HSE06 run on LaWN3 [R3c] finished: calculated bandgap energy = 2.03 eV; vs measured: band gap = 1.2 eV (powder)
r²SCAN run on YAl2C2 [P-3m1] finished: crystal density = 4.06 g/cm3, energy relative to competing phases = 318 meV per atom, energy of cohesion = 5.45 eV per atom
r2SCAN+rVV10 run on ScPtGa [Pnma] finished: crystal density = 10.05 g/cm3, energy relative to competing phases = -80 meV per atom, energy of cohesion = 5.60 eV per atom, DOS at the Fermi level = 0.42 per eV per atom
r²SCAN run on AcLa2NpO8 [C2/c, No. 15] finished: calculated direct band gap = 1.04 eV